DFT (PBEsol) gives MoCo2B4 (#71) a N(E) within ~0.2 eV of EF of 0.261 states/eV per atom.
SevenNet-l3i5 (machine-learned potential) predicts that AlB2-type niobium diboride (11-20) (#191) (9.3 Å thick film) has a surface energy γ of 1.97 J m-2.
RPBE predicts that a (001)-oriented film of zirconium carbide (thickness ≈ 9 Å, Ti substituted for the outermost Zr) has a vacuum work function of 4.35 eV.
DFT (PBE) predicts that indium nitride (11-20) (7.1 Å thick film) has an ionization potential (IP) of 5.25 eV.
DFT-LDA gives P(Si) (3-fold site) in Si2CGe (#156) (site fraction 1/18) a N(E) within ~0.4 eV of EF of 0.167 states/eV per atom.
SevenNet-l3i5 (machine-learned potential) gives tetragonal tungsten disilicide (110) (6.8 Å thick film) a surface energy γ of 1.71 J m-2.
DFT-LDA predicts that a 2D form of CuClBr (#8) (1 monolayer) has a N(E) within ~0.2 eV of EF of 0.952 states/eV per atom.
DFT-LDA gives neutral As(i) in Al4P3As (#160) (calculated in a cell of 48 atoms) a calculated largest Eg near the Fermi energy of 0.231 eV and a calculated gap between the highest occupied and lowest unoccupied levels of 0.000 eV.
DFT (PBEsol) gives Heusler FeCo2Ge (110) (#225) (6.0 Å thick film) a total magnetic moment per atom of 1.23 μB per atom.
hybrid DFT (HSE06) gives S(Br) in RbSn2AsBr2 (#187) (site fraction 1/8) a calculated gap between the highest occupied and lowest unoccupied levels of 0.000 eV.
r2SCAN+D3(BJ) predicts that C(N) in aluminum nitride (doped with 25% carbon and biaxially strained by -0.5% in the (0001) plane) has a calculated largest Eg near the Fermi energy of 2.712 eV and a calculated gap between the highest occupied and lowest unoccupied levels of 0.000 eV. When undoped AlN (hexagonal, P63mc) is measured, the band gap is 6.0 eV.
DFT (PBEsol) predicts that O substituting for C in Zr2CN (P4/mmm) (1 in 8) (remark: doubtful) has a ΔE_sub of -3.67 eV.
GLLB-SC gives o-silicon diphosphide (#55) a calculated Eg of 1.92 eV. In the lab, SiP2 (Pbam) shows an optical gap of 1.89 eV (300 K, optical absorption).
AM05 gives the (010) surface of TaNb (Cmme) (4.7 Å film) a surface energy γ of 2.62 J m-2.
MACE-MPA-0 (machine-learned potential) gives Cl substituting for S in demicheleite-(I) (BiSI) (Pnma) (1 in 8) (remark: doubtful: it includes the strain energy of another functional's geometry) a ΔE_sub of -0.60 eV.
MS2 predicts that a 2D form of ZrSnS2Se2 (#6) (2-layer) (remark: doubtful) has a vacuum work function of 6.12 eV.
revPBE+D3(BJ) gives SrAu2As2 (100) (#129) (9.0 Å thick film) a N(E) within ~0.2 eV of EF of 0.412 states/eV per atom.
DFT (PBEsol) gives neutral V(Sr) (next to 1 Cd, 4 Ge and 3 Hg) in Sr4HgCdGe2 (#166) (vs. pure elements, 32 atoms/cell) a defect formation enthalpy ΔHf of 1.30 eV.
SevenNet-0 (machine-learned potential) gives Cu(Zn) in Mg3ZnO4 (#10) (site fraction 1/4) a ΔE_sub of 1.84 eV.
DFT (PBEsol) gives Ti(Hf) in HfNbAlC (#164) (site fraction 1/8) a ΔE_sub of -0.04 eV.
DFT (PBE) gives Sn2Si3C4Ge (#156) a volume per atom of 14.8 A^3/atom.
WC predicts that cubic SZO (#221) has a volume per atom of 14.1 A^3/atom. As measured, SrZrO3 (Pnma) has a volume of 13.79 Å³/atom (diffraction).
PBE+D3(BJ) predicts that BiSbSeTe2 (R3m) has a lowest zone-centre optic mode frequency (negative when imaginary) of 45.40 cm^-1.
DFT (PBEsol) predicts that HfMoN2 (#187) has a K0 of 314 GPa.
LAK gives Zr2BC2 (#69) a N(E) within ~0.4 eV of EF of 0.307 states/eV per atom.
DFT (PBEsol) gives the (100) surface of Nb3CN2 (C2/m) (4.7 Å film) a N(E) within ~0.2 eV of EF of 0.533 states/eV per atom.
DFT-LDA gives ScInN2 (10-10) (#166) (5.6 Å thick film) (remark: doubtful: it includes the strain energy of another functional's geometry) a surface energy γ of 2.83 J m-2.
PET-OMat-S (machine-learned potential) gives CsVAs2Te7 (#5) (remark: without LO-TO splitting) a highest Γ-point phonon frequency of 250 cm^-1.
DFT (r2SCAN) gives Bi substituting for Ti in cubic SrTiO3 (Pm-3m) (1 in 8) an a-axis lattice constant of 3.969 Å, an avg. dopant–NN distance (6 neighbors) of 2.108 Å and a per-atom volume change ΔV/V0 of 4.331 %.
DFT (PBE) predicts that a 2D form of BiSb3SeSTe4 has an ionization potential (IP) of 5.16 eV.
DFT (PBE) predicts that a 2D form of HfSnS2Se2 (remark: doubtful) has a N(E) within ~0.4 eV of EF of 0.146 states/eV per atom.
DFT (PBE) gives the (100) surface of Si3C2Ge (C2) (15.2 Å film) an electron affinity of 4.69 eV.